We ran r2SCAN+U on Ge2O6V (C2/c, #15) and found that its formation energy is -2.0 eV/atom. When Mn2O8V3 (Pca2_1, #29) is calculated with r2SCAN+U, the formation energy is -2.3 eV/atom. We ran r2SCAN on Mn2O8Sn3 (C2/m, #12) and found that its formation energy is -1.8 eV/atom. We ran r2SCAN on Th3NiSi2 (Pnma) and found that its formation energy is -0.7 eV/atom. We ran r2SCAN+U+rVV10 on FeSO4·4H2O (P21/c) and found that its formation energy is -1.3 eV/atom. Experimentally, it has a formation enthalpy of -2129 kJ/mol for FeH8SO8, or -1.226 eV per atom (at 298 K). When Co2Mn5 (C2/m, #12) is calculated with r2SCAN, the formation energy is -0.1 eV/atom. When GdInO3 (P6_3cm, #185) is calculated with r2SCAN, the formation energy is -2.8 eV/atom. When Fe2O5Zr (Cmcm, #63) is calculated with r2SCAN+U, the formation energy is -2.4 eV/atom. We ran r2SCAN on TlO(OH) (Pmn21) and found that its formation energy is -0.9 eV/atom. When CrO9P3 (Cc, #9) is calculated with HSE06, the formation energy is -2.3 eV/atom. When Sc3Co8Sn (R3m) is calculated with r2SCAN, the formation energy is -0.2 eV/atom. We ran r2SCAN on B2FeIr5Sc2 (P4/mbm, #127) and found that its formation energy is -0.8 eV/atom. We ran r2SCAN+rVV10 on AlGaTe4Zn (I-4, #82) and found that its formation energy is -0.5 eV/atom. When Hf2Ni (I4/mcm) is calculated with r2SCAN, the formation energy is -0.3 eV/atom. We ran r2SCAN+U on Nb3MoO6 (P1) and found that its formation energy is -2.3 eV/atom. We ran r2SCAN on L12 FePt3 and found that its formation energy is -0.3 eV/atom. Experimentally, it has a formation enthalpy of -82.6 kJ/mol (give or take 0.024).